DFT results

## FeCo [Pm-3m], on the lattice of TiCo
r2SCAN results
ν_H: 0.160
polycrystalline longitudinal sound velocity: 5.170 km s⁻¹
transverse elastic wave velocity in the polycrystal: 3.289 km s⁻¹
Θ_D (elastic): 454.1 K

## cubic STO [Pm-3m]
PBEsol results
ν_H: 0.238
polycrystalline longitudinal sound velocity: 8.141 km s⁻¹
transverse elastic wave velocity in the polycrystal: 4.772 km s⁻¹
Θ_D (elastic): 691.4 K
measured: Poisson's ratio 0.23, longitudinal speed of sound 8.029 km/s (perovskite, 298 K, Hill average of single-crystal elastic constants, ultrasonic pulse), transverse speed of sound 4.77 km/s (perovskite, isotropic aggregate value), Debye temperature 689.6 K (perovskite, 298 K, from elastic constants, from room-temperature elastic constants)

## GeZrO3 [Pm-3m]
PBEsol results
ν_H: 0.320
polycrystalline longitudinal sound velocity: 7.147 km s⁻¹
transverse elastic wave velocity in the polycrystal: 3.679 km s⁻¹
Θ_D (elastic): 514.1 K

## rock-salt YN [Fm-3m]
PBE results
ν_H: 0.195
polycrystalline longitudinal sound velocity: 7.428 km s⁻¹
transverse elastic wave velocity in the polycrystal: 4.574 km s⁻¹
Θ_D (elastic): 612.0 K

## fluorite-type barium chloride
r2SCAN results
ν_H: 0.328
polycrystalline longitudinal sound velocity: 3.779 km s⁻¹
transverse elastic wave velocity in the polycrystal: 1.911 km s⁻¹
Θ_D (elastic): 198.5 K

## CaPt2 [Fd-3m], on the lattice of CaAl2
r2SCAN results
ν_H: 0.287
polycrystalline longitudinal sound velocity: 3.321 km s⁻¹
transverse elastic wave velocity in the polycrystal: 1.816 km s⁻¹
Θ_D (elastic): 217.7 K

## silver [Fm-3m]
revPBE results
ν_H: 0.361
polycrystalline longitudinal sound velocity: 3.461 km s⁻¹
transverse elastic wave velocity in the polycrystal: 1.615 km s⁻¹
Θ_D (elastic): 204.4 K
measured: Poisson's ratio 0.37 (fcc), longitudinal speed of sound 3.78 km/s, transverse speed of sound 1690 m/s, or 1.69 km/s (fcc), Debye temperature 215 K (representative value)

## lanthanum hexaboride [Pm-3m]
r2SCAN results
ν_H: 0.195
polycrystalline longitudinal sound velocity: 8.779 km s⁻¹
transverse elastic wave velocity in the polycrystal: 5.403 km s⁻¹
Θ_D (elastic): 817.6 K
measured: Poisson's ratio 0.2, Debye temperature 710 K (diffraction, x-ray)

## CsCl-type CaPd [Pm-3m]
PBEsol results
ν_H: 0.349
polycrystalline longitudinal sound velocity: 3.970 km s⁻¹
transverse elastic wave velocity in the polycrystal: 1.914 km s⁻¹
Θ_D (elastic): 232.1 K

## cubic lead hafnate [Pm-3m]
optB88-vdW results
ν_H: 0.268
polycrystalline longitudinal sound velocity: 5.401 km s⁻¹
transverse elastic wave velocity in the polycrystal: 3.039 km s⁻¹
Θ_D (elastic): 416.2 K

## sodium thioarsenate [I-43m]
LDA results
ν_H: 0.328
polycrystalline longitudinal sound velocity: 4.135 km s⁻¹
transverse elastic wave velocity in the polycrystal: 2.092 km s⁻¹
Θ_D (elastic): 256.1 K

## technetium trioxide [Pm-3m]
r2SCAN results
ν_H: 0.271
polycrystalline longitudinal sound velocity: 9.332 km s⁻¹
transverse elastic wave velocity in the polycrystal: 5.231 km s⁻¹
Θ_D (elastic): 737.0 K

## NaCu2 [Fd-3m], in the NaAg2 lattice
PBEsol results
ν_H: 0.056
polycrystalline longitudinal sound velocity: 2.656 km s⁻¹
transverse elastic wave velocity in the polycrystal: 1.821 km s⁻¹
Θ_D (elastic): 217.0 K

## Zr4CN3 [Pm-3m], P = 7.5 GPa
r2SCAN results
ν_H: 0.235
polycrystalline longitudinal sound velocity: 8.573 km s⁻¹
transverse elastic wave velocity in the polycrystal: 5.046 km s⁻¹
Θ_D (elastic): 728.0 K

## zinc-blende magnesium sulfide
LDA results
ν_H: 0.364
polycrystalline longitudinal sound velocity: 6.264 km s⁻¹
transverse elastic wave velocity in the polycrystal: 2.896 km s⁻¹
Θ_D (elastic): 344.1 K

## cubic Laves phase lanthanum dialuminide [Fd-3m]
vdW-DF-cx results
ν_H: 0.226
polycrystalline longitudinal sound velocity: 5.268 km s⁻¹
transverse elastic wave velocity in the polycrystal: 3.134 km s⁻¹
Θ_D (elastic): 368.4 K
measured: Debye temperature 331 K (calorimetric)

## cubic gallium nitride
r2SCAN results
ν_H: 0.260
estimated Vickers hardness (empirical correlation): 17.10 GPa
polycrystalline longitudinal sound velocity: 7.576 km s⁻¹
transverse elastic wave velocity in the polycrystal: 4.315 km s⁻¹
Θ_D (elastic): 633.9 K
measured: Knoop hardness 1830 kgf/mm² (zincblende); GaN (P63mc): longitudinal speed of sound 7.799 km/s (single crystal, average of measured single-crystal elastic constants), transverse speed of sound 4.444 km/s (single crystal, average of measured single-crystal elastic constants); GaN (wurtzite, P63mc): Poisson's ratio 0.23, Debye temperature 600 K

## half-Heusler ScNiSb
r2SCAN results
ν_H: 0.231
polycrystalline longitudinal sound velocity: 5.612 km s⁻¹
transverse elastic wave velocity in the polycrystal: 3.320 km s⁻¹
Θ_D (elastic): 412.0 K

## Li3SbS4 [P-43m]
PBEsol+D3(BJ) results
ν_H: 0.262
polycrystalline longitudinal sound velocity: 2.985 km s⁻¹
transverse elastic wave velocity in the polycrystal: 1.696 km s⁻¹
Θ_D (elastic): 190.2 K

## Ba2GdSbO6 [Fm-3m]
PBE results
ν_H: 0.259
polycrystalline longitudinal sound velocity: 5.721 km s⁻¹
transverse elastic wave velocity in the polycrystal: 3.264 km s⁻¹
Θ_D (elastic): 430.5 K

## CoGa4 [Im-3m]
MACE-MPA-0 (machine-learned potential) results
ν_H: 0.274
polycrystalline longitudinal sound velocity: 4.768 km s⁻¹
transverse elastic wave velocity in the polycrystal: 2.662 km s⁻¹
Θ_D (elastic): 344.0 K

## calcium metasilicate [Pm-3m], in the PbSiO3 lattice
PBEsol results
ν_H: 0.185
polycrystalline longitudinal sound velocity: 8.794 km s⁻¹
transverse elastic wave velocity in the polycrystal: 5.468 km s⁻¹
Θ_D (elastic): 826.4 K
measured: unstrained CaSiO3 (wollastonite, P-1): longitudinal speed of sound 7.48 km/s, transverse speed of sound 4.26 km/s, Debye temperature 594 K (from elastic constants)

## L12 LuAl3 [Pm-3m]
r2SCAN results
ν_H: 0.169
polycrystalline longitudinal sound velocity: 5.641 km s⁻¹
transverse elastic wave velocity in the polycrystal: 3.560 km s⁻¹
Θ_D (elastic): 445.1 K

## Cs2NaAlCl6 [Fm-3m]
PBEsol results
ν_H: 0.255
polycrystalline longitudinal sound velocity: 3.581 km s⁻¹
transverse elastic wave velocity in the polycrystal: 2.052 km s⁻¹
Θ_D (elastic): 227.6 K